Benchmark for C4H8Br2CuN2O4 (C2/c)

Volume: experiment: 11.31 Å³/atom (150 K, diffraction) | calculated: r2SCAN+rVV10 11.04 Å³/atom